Calculated properties

C₃Sc₄ [No. 139] / HSE06 / calculated band gap 0.00 eV
Fe₄Sb₄Ti₃V [No. 215] / r²SCAN / largest atomic moment 2.03 μB / magnetisation 0.16 T / size of the spin polarisation at Fermi level 91 %
La₃PtRh₂ [No. 194], at: M / PET-MAD, harmonic, on a structure that the potential relaxed and DFT didn't / lowest optical phonon at Γ (negative if imaginary) by a learned potential 32 cm⁻¹ / highest phonon at Γ without the LO shift by a learned potential 155 cm⁻¹ / lowest phonon among the waves that double the cell (negative if imaginary) by a learned potential 18 cm⁻¹ / most imaginary phonon (negative, or 0 if there is none) by a learned potential 0 cm⁻¹ / top of the phonon spectrum by a learned potential 155 cm⁻¹ / mean phonon frequency by a learned potential 98 cm⁻¹
NdMn3V4O12 [Im-3] / r2SCAN+U / volume 10.4 Å³ per atom
NiTiTe2 [Pmna] / r2SCAN+rVV10 / net magnetic moment 0.00 μB per atom
CoMn₂Zn (100) surface [No. 136] / r²SCAN / work function 4.47 eV
BeMnO₂ [No. 29] / r2SCAN+U / largest atomic moment 4.01 μB / magnetisation 0.00 T / lead of parallel spins over the best other order -182 meV per magnetic atom
Ga₂O₂Zn [No. 14] / r²SCAN / density 5.50 g/cm³ / energy above competing phases 35 meV/atom / cohesive energy 3.95 eV/atom / states at Fermi level 0.05 per eV per atom
BeMgTe₂ [No. 186] / r2SCAN+rVV10 / net magnetic moment 0.00 μB per atom
AgZn2AlTe4 [I-42m], light: 638, lifetime: 1, gap: HSE06, bands: semilocal / AMSET (on r2SCAN's bands) / mobility of electrons in the cell 601.6 cm²/(V s) / mobility of holes in the cell 80.4 cm²/(V s)
FeGaNi₄Te₂ [No. 160] / r²SCAN / density 7.33 g/cm³ / energy above competing phases 52 meV/atom / cohesive energy 4.04 eV/atom / states at Fermi level 0.51 per eV per atom
LiReO4 [C2221] / r²SCAN / volume 24.9 Å³ per atom [experiment: LiReO4 (P-1): volume = 14.47 Å³/atom (diffraction)]
O₅V₂Zr [No. 63] / HSE06 / calculated band gap 3.09 eV
Ge3MoO6 [P-31c] / r2SCAN+U / formation energy -1.70 eV per atom
CaH₁₂Ru₂Sr₃ [No. 115] / HSE06 / calculated band gap 3.68 eV
In₂Te₃ [No. 178] / r2SCANh / calculated band gap 1.63 eV [experiment: In2Te3 (α, F-43m): band gap = 1.1 eV (298 K)]
Al₃MgO₈Sb (101̄4) surface [No. 166] / r²SCAN / surface energy 0.51 J/m²
BaSe₄SnZn [No. 40] / r²SCAN / volume 30.6 Å³ per atom
La2FeTiPN3 [P4/nmm], j: 0.97, double counting: fixed, bands: pbesol, kelvin: 600 / PBEsol+DMFT at 600 K with J = 0.97 eV and a fixed double counting / magnetic ions' share of the states at the poorer edge of the gap by DMFT, taken as 0 if there is no gap or a wide band sets it 0.00 %
CCoFO₃ [No. 2] / r2SCAN+U+rVV10 / net magnetic moment 0.03 μB per atom
Lu2B4O9 [C2] / r²SCAN / formation energy -2.96 eV per atom
Cr2RuSb6 [Pbca] / r2SCAN+rVV10 / formation energy 0.00 eV per atom
LaMo₃N₅ [No. 4] / r²SCAN / volume 12.3 Å³ per atom
PtO2(NO2)(NO3) [P21/m] / r2SCAN+rVV10 / density 4.70 g/cm³ / energy above competing phases 55 meV/atom / cohesive energy 3.86 eV/atom